At the LDA level, LiScS2 (#141) shows a V/N of 16.6 Å³ per atom.
At the PBEsol level, Mg4Sn3GeN8 (P1) shows a V/N of 13.4 Å³ per atom.
According to r2SCAN, Cu2ZnI4 (I-42m) (+2% uniaxial strain along [100]) has a V/N of 31.6 Å³ per atom.
Experimentally, Zn3Ru (I4/mmm) has a volume of 13.80 Å³/atom (293 K, diffraction). At the WC level, Zn3Ru (P63/mmc) shows a V/N of 13.2 Å³ per atom.